Formula, Symmetry, Method, Remark, Result, observed
EuAl3, Pm-3m, r²SCAN, -, largest atomic moment 6.69 μB; magnetisation 0.00 T; size of the spin polarisation at Fermi level 0.0 %; lead of parallel spins over the best other order -47 meV per magnetic atom, -
Co4Pt, P-3m1, r²SCAN, -, largest atomic moment 2.01 μB; magnetisation 1.49 T; size of the spin polarisation at Fermi level 56 %; lead of parallel spins over the best other order 23 meV per magnetic atom, -
NaMnFeH7, R3m, GGA-PBE, -, largest atomic moment 3.40 μB; magnetisation 0.00 T; lead of parallel spins over the best other order -4 meV per magnetic atom, -
Al3VO6, R32, r2SCAN+U, -, largest atomic moment 1.53 μB; magnetisation 0.00 T; lead of parallel spins over the best other order -2 meV per magnetic atom, -
U3TiSb5, P63/mcm, GGA-PBEsol, -, largest atomic moment 2.19 μB; magnetisation 0.43 T; size of the spin polarisation at Fermi level 86 %; lead of parallel spins over the best other order 27 meV per magnetic atom, -
iridium(V) fluoride, Cmcm, GGA-PBE, -, largest atomic moment 0.82 μB; magnetisation 0.00 T; lead of parallel spins over the best other order -12 meV per magnetic atom, -
Eu2ScSbO6, C2/m, r²SCAN, -, largest atomic moment 6.74 μB; magnetisation 1.26 T; lead of parallel spins over the best other order 3 meV per magnetic atom, -
NbCo3Rh4, P4/mmm, r²SCAN, -, largest atomic moment 2.32 μB; magnetisation 0.87 T; size of the spin polarisation at Fermi level 47 %; lead of parallel spins over the best other order 15.1 meV per magnetic atom, -
MgFe2As, Cmcm, r²SCAN, the magnetic order is undecided, largest atomic moment 2.75 μB; magnetisation 0.97 T; size of the spin polarisation at Fermi level 9 %; lead of parallel spins over the best other order 0.7 meV per magnetic atom, -
Fe4Mo3O13, P1, r2SCAN+U, -, largest atomic moment 3.32 μB; magnetisation 0.19 T; lead of parallel spins over the best other order -10 meV per magnetic atom, -
manganese dibromide, P-31m, r2SCAN+rVV10, -, largest atomic moment 4.46 μB; magnetisation 0.26 T; lead of parallel spins over the best other order -55 meV per magnetic atom, "MnBr2 (CdI2 type, P-3m1): ordered moment 5 μB (for Mn)"
NaMnO2, Cmcm, r2SCAN+U, -, largest atomic moment 3.32 μB; magnetisation 0.00 T; lead of parallel spins over the best other order -50 meV per magnetic atom, NaMnO2 (C2/m): ordered moment 2.92 μB (for Mn)
KFe2OF5, Immm, r2SCAN+U, -, largest atomic moment 3.82 μB; magnetisation 0.00 T; lead of parallel spins over the best other order -241 meV per magnetic atom, -
Mg4Ni3O8, I4/mmm, r²SCAN, -, largest atomic moment 1.56 μB; magnetisation 0.00 T; lead of parallel spins over the best other order -197 meV per magnetic atom, -
Gd2Ir2CuSi3, Amm2, r²SCAN, the magnetic order is undecided, largest atomic moment 7.12 μB; magnetisation 0.00 T; size of the spin polarisation at Fermi level 0.0 %; lead of parallel spins over the best other order -3 meV per magnetic atom, -
CuCo2S3, Imm2, r²SCAN, -, largest atomic moment 2.05 μB; magnetisation 0.00 T; size of the spin polarisation at Fermi level 0.0 %; lead of parallel spins over the best other order -86 meV per magnetic atom, -